At the Stillinger-Weber (force field) level, cadmium mercury zinc sulfide (CdHgZn3S5) (#160) shows a single-crystal elastic constant C44 of 25.36 GPa.

At the MACE-MPA-0 (machine-learned potential) level, Ga3Sc2AlN6 (P31m) shows a single-crystal elastic constant C44 of 62.15 GPa, a Hill-averaged Poisson ratio of 0.298, a polycrystalline P-wave velocity of 7.143 km s⁻¹, an aggregate shear-wave velocity VS of 3.834 km s⁻¹ and a Debye temperature from elastic constants of 551.3 K.

At the PBE level, tungsten dinitride (#187) shows a single-crystal elastic constant C44 of 226.8 GPa, a Hill-averaged Poisson ratio of 0.229, a polycrystalline P-wave velocity of 7.366 km s⁻¹, an aggregate shear-wave velocity VS of 4.368 km s⁻¹ and a Debye temperature from elastic constants of 677.8 K.

At the SevenNet-l3i5 (machine-learned potential) level, C2 Ge1 Si2 (#160) shows a single-crystal elastic constant C44 of 65.77 GPa, a Hill-averaged Poisson ratio of 0.274 and a HV (empirical estimate) of 11.83 GPa.

According to PET-OMat-S (machine-learned potential), Co2PtNi9 (P-3m1) has a single-crystal elastic constant C44 of 78.50 GPa, a highest Γ-point phonon frequency of the simulation cell of 289.6 cm-1, a Hill-averaged Poisson ratio of 0.298, a polycrystalline P-wave velocity of 5.575 km s⁻¹, an aggregate shear-wave velocity VS of 2.989 km s⁻¹ and a Debye temperature from elastic constants of 443.2 K.

According to SevenNet-0+D3(BJ) (machine-learned potential), LaBiO2I2 (P4mm) has a single-crystal elastic constant C44 of 10.42 GPa and a Hill-averaged Poisson ratio of 0.265.

According to SevenNet-l3i5 (machine-learned potential), AuCu3Sn4 intermetallic (#164) has a single-crystal elastic constant C44 of 26.70 GPa.

At the PET-OMat-S (machine-learned potential) level, Li3 Sb1 Se3 (#148) shows a single-crystal elastic constant C44 of 20.75 GPa, a highest Γ-point phonon frequency of the simulation cell of 330.1 cm-1, a Hill-averaged Poisson ratio of 0.210, a polycrystalline P-wave velocity of 3.488 km s⁻¹, an aggregate shear-wave velocity VS of 2.114 km s⁻¹ and a Debye temperature from elastic constants of 243.1 K.

At the SevenNet-l3i5 (machine-learned potential) level, platinum bismuth antimonide (PtBiSb) (#146) shows a single-crystal elastic constant C44 of 17.22 GPa and a Hill-averaged Poisson ratio of 0.412.

At the MACE-MPA-0 (machine-learned potential) level, NbVO4 (I41md) shows a single-crystal elastic constant C44 of 72.80 GPa, a Hill-averaged Poisson ratio of 0.325, a polycrystalline P-wave velocity of 7.793 km s⁻¹, an aggregate shear-wave velocity VS of 3.968 km s⁻¹ and a Debye temperature from elastic constants of 584.0 K.

At the PET-OMat-S (machine-learned potential) level, scandium indium aluminum nitride (Sc2InAlN4) (#166) shows a single-crystal elastic constant C44 of 92.26 GPa, a Hill-averaged Poisson ratio of 0.265, a polycrystalline P-wave velocity of 7.960 km s⁻¹, an aggregate shear-wave velocity VS of 4.501 km s⁻¹ and a Debye temperature from elastic constants of 667.5 K.

At the MACE-MPA-0 (machine-learned potential) level, MgCd2ZnTe4 (I-4) shows a single-crystal elastic constant C44 of 20.04 GPa, a Hill-averaged Poisson ratio of 0.332, a polycrystalline P-wave velocity of 3.317 km s⁻¹, an aggregate shear-wave velocity VS of 1.665 km s⁻¹ and a Debye temperature from elastic constants of 171.0 K.

According to PET-MAD-S 1.6 (machine-learned potential), C1 Hf1 N1 Ti1 (#123) has a single-crystal elastic constant C44 of 144.6 GPa, a Hill-averaged Poisson ratio of 0.233, a polycrystalline P-wave velocity of 7.150 km s⁻¹, an aggregate shear-wave velocity VS of 4.221 km s⁻¹ and a Debye temperature from elastic constants of 624.0 K. Experimentally, C1 Hf1 N1 Ti1 (alloy, Fm-3m) has a Poisson's ratio of 0.21 (sound velocity).

At the PET-MAD-S 1.6+D3(BJ) (machine-learned potential) level, Rb5Ca2As3 (I4/mmm) shows a single-crystal elastic constant C44 of 11.86 GPa, a Hill-averaged Poisson ratio of 0.235, a polycrystalline P-wave velocity of 3.468 km s⁻¹, an aggregate shear-wave velocity VS of 2.041 km s⁻¹ and a Debye temperature from elastic constants of 205.3 K.

At the PET-OMat-S (machine-learned potential) level, Ge6 Si5 Sn1 (#156) shows a single-crystal elastic constant C44 of 39.92 GPa, a Hill-averaged Poisson ratio of 0.220 and a HV (empirical estimate) of 6.833 GPa.

According to MACE-MPA-0 (machine-learned potential), C1 Ge4 Si5 (#160) has a single-crystal elastic constant C44 of 35.20 GPa, a Hill-averaged Poisson ratio of 0.294, a HV (empirical estimate) of 5.692 GPa, a polycrystalline P-wave velocity of 5.864 km s⁻¹, an aggregate shear-wave velocity VS of 3.166 km s⁻¹ and a Debye temperature from elastic constants of 390.5 K.